Computed values

Within DFT (PBEsol), a free-standing 2D crystal of lead(II) sulfate (in the SnSO4 lattice) is found to have an ionisation energy of 7.9 eV. Within DFT (PBE), Gd3CeO4 (space group Amm2) (at 10 GPa) is found to have a longest center-to-vertex distance in the Ce coordination polyhedron of 2.272 Å and a volumetric strain of -8.532 %. Within Stillinger-Weber (force field), ordered Cd0.5Hg0.5Te (space group R3m) is found to have a compression modulus of 42 GPa. Within DFT (r2SCAN), CoMn3O7 (space group R-3) is found to have a magnetic moment of 0.5 μ_B/atom. Sc4LiPb (space group P-6m2) was studied in SevenNet-0 (machine-learned potential) (remark: without LO-TO splitting), where its highest phonon wavenumber at q = 0 (without LO–TO splitting) equals 200 cm^-1. In the lab, SiC (P63mc) shows a volume of 10.34 Å³/atom (diffraction). 2H-silicon carbide (space group P6_3mc) was studied in PET-MAD-S 1.6 (machine-learned potential), where its average volume per atom equals 10 Å³ per atom. Rb2SnAs2 (space group Ibam) was studied in SCAN, where its electron effective mass m* equals 0.18 mₑ. NiCuAl2 (space group P4/mmm) (+2.4% (001) biaxial strain) was studied in DFT (PBEsol), where its a-axis length equals 2.962 Å, its unit cell dimension c equals 5.658 Å, its calculated density equals 5.895 g/cm³, its average nearest-neighbor distance equals 2.512 Å, its minimum first-shell distance around Cu equals 2.559 Å and its longest center-to-vertex distance in the Cu coordination polyhedron equals 2.559 Å. Ni3Tl2S2 (space group R-3m) (biaxially strained by +3% in the (10-10) plane, cell otherwise fixed) was studied in PET-OMAD-S (machine-learned potential), where its ΔE vs. the undeformed cell equals 12.17 meV per atom and its mean biaxial stress (tension positive) equals 3.524 GPa. Within vdW-DF2, ordered LiCd0.5Zn0.5F3 (space group R3) (-1.5% (11-20) biaxial strain) is found to have an electron effective mass m* of 0.52 mₑ. ordered GaSe0.5S0.5 (space group P-6m2) (-3.6% (0001) biaxial strain) was studied in GW (G₀W₀@PBE), where its calculated band gap Eg equals 2.5 eV. spinel nickel germanate (spin polarisation off) was studied in DFT (LDA) (remark: doubtful: it includes the strain energy of another functional's geometry), where its energy with respect to the ferromagnetically initialized state equals 427.2 meV per Ni atom.